Task: estimate the r²SCAN result for HfZrTiSiO8 in P2 (+1% (100) biaxial strain) (remark: doubtful).
Answer: directionally averaged hole effective mass (harmonic mean) 2.802 mₑ

Q: What does GGA-PBEsol give for ordered Cd0.375Zn0.625 in Pmm2 (external pressure of 3 GPa)?
A: The distance from Cd to its farthest first-shell neighbor is 2.956 Å and the dilatation ΔV/V is -3.722 %.

Q: What does LDA give for Se (selenium) in Pm-3m?
A: The DOS within ~0.2 eV of EF is 0.512 states/eV per atom and the Fermi-surface average of vF is 15.74 10⁵ m/s.

Task: estimate the PET-OMat-S (machine-learned potential) result for NiZnGe2 in P-3m1.
Answer: C44 33.77 GPa, Voigt-Reuss-Hill Poisson ratio ν_VRH 0.339, longitudinal wave speed cL in a polycrystal 4.338 km s⁻¹, polycrystalline transverse sound velocity 2.140 km s⁻¹ and Debye temperature ΘD from the average sound velocity 282.3 K

Task: estimate the PBE+D3(BJ) result for MoNbS4 in P-6m2 (+2.4% biaxial strain in the (0001) plane).
Answer: a-axis length 3.304 Å, lattice parameter c 11.90 Å, density 4.680 g/cm3, average nearest-neighbour interatomic distance 2.452 Å, shortest center-to-vertex distance in the S coordination polyhedron 2.435 Å and distance from S to its farthest first-shell neighbor 2.468 Å

Q: What does rev-vdW-DF2 give for HfZrO4 in Cmmm (+2% uniaxial strain along [001])?
A: The theoretical smallest direct gap is 3.579 eV.

Task: estimate the MS2 result for HfTiGe2 in Amm2.
Answer: theoretical energy band gap 0.00 eV

Task: estimate the GGA-PBE result for LiInSeTe in I212121 (+1.5% biaxial strain in the (001) plane).
Answer: distance from Li to its farthest first-shell neighbor 2.790 Å and εzz (z normal to the (001) plane) -1.753 %

Q: What does r²SCAN give for BaSrTi2O6 in Amm2?
A: The enthalpy of formation is -3.47 eV atom⁻¹.

Q: What does r²SCAN give for WSnS4 in Imma (+1% uniaxial deformation along [010])?
A: The distance from Sn to its farthest first-shell neighbor is 2.646 Å and the mean transverse normal strain is -0.204 %.

Task: estimate the PW91 result for CsMnP in P4/nmm (nonmagnetic calculation).
Answer: DOS within ~0.4 eV of EF 1.282 states/eV per atom

Q: What does r2SCAN+rVV10 give for Ge2Al2O5 in P-3m1 (using the Ge2Ga2O5 cell parameters)?
A: The directionally averaged hole effective mass (harmonic mean) is 1.242 mₑ.

Experimentally, unstrained TiO2 (anatase, I41/amd) has an electron mass of 1 m_e (smallest effective mass, slightly oxygen-deficient).
Q: What does LAK give for TiO2-II in Pbcn (-0.8% uniaxial strain along [001]) (remark: doubtful)?
A: The CBM effective mass is 1.59 mₑ.

Task: estimate the GGA-PBE result for PdAg5Sn2 in Pmm2 (biaxially strained by +3% in the (100) plane, cell otherwise fixed).
Answer: average nearest-neighbour interatomic distance 2.929 Å, shortest center-to-vertex distance in the Pd coordination polyhedron 2.852 Å and distance from Pd to its farthest first-shell neighbor 3.125 Å

Q: What does GGA-PBEsol give for Ba2RuNbO6 in P4/mmm (+1.5% biaxial strain in the (110) plane)?
A: The magnetic moment is 0.11 μB per atom.

Task: estimate the GGA-PBE result for ordered Ta0.4Nb0.6N in P-6m2 (remark: doubtful).
Answer: DOS within ~0.2 eV of EF 0.081 states/eV per atom

Task: estimate the GGA-PBE result for AlInGa6Sb8 in F-43m (+2% (110) biaxial strain).
Answer: V/N 31.8 Å³/atom

Q: What does r²SCAN give for a sheet of SnSe?
A: The ionization energy is 4.27 eV.

Q: What does rSCAN give for Co2Si (dicobalt silicide) in P63/mmc?
A: The DOS within ~0.2 eV of EF is 0.753 states/eV per atom.

Task: estimate the GGA-PBEsol result for Ni6AuCu2Sn3 in Immm (+1% (100) biaxial strain).
Answer: V/N 13.4 Å³/atom

Task: estimate the GGA-PBEsol result for β-cobalt aluminide (using the CoFe cell parameters) (remark: without LO-TO splitting).
Answer: ω_max(Γ) 354 1/cm

Q: What does rev-vdW-DF2 give for ordered WSe1.5Te0.5 in P3m1 (+3% (0001) biaxial strain)?
A: The εzz (z normal to the (0001) plane) is -1.347 %.

Experiment gives WMoS2Se2 (alloy, P63/mmc) an optical gap of 1.74 eV (nanostructure, UV-Vis absorbance).
Task: estimate the PBE0@PBE result for WMoS2Se2 in Cm (+3.6% shear, axes [010] and [001]).
Answer: theoretical smallest direct gap 2.536 eV

Task: estimate the optB88-vdW result for Hf2WTiO8 in Cmm2.
Answer: DOS within ~0.4 eV of EF 0.348 states/eV per atom, spin polarisation in the vicinity of the Fermi level 59.10 % and maximum local spin moment 1.048 Bohr magnetons